Calculated properties

Formula  Space group  Theory  Result  measured
Cu₃PtSr₄  Pmm2  r2SCAN  average interband ε2 from 800 to 2500 nm 20.4; mean absorption cross section per unit volume of a small sphere in water at wavelengths from 700 to 1350 nm 8.9 μm² per μm³; mean absorption cross section per unit volume of a small sphere in water at wavelengths from 400 to 700 nm 30.3 μm² per μm³  -
CoPrGe  P4/nmm  r2SCAN  formation energy -0.58 eV/atom  -
CuCa₂O₃  Immm  r2SCAN+U  mean atomic volume 12.4 Å3/atom  volume 12.56 Å³/atom (diffraction)
LaSrTe₂  P3̄m1  r2SCAN+rVV10  ΔR between polarizations at 1064 nm 15 points  -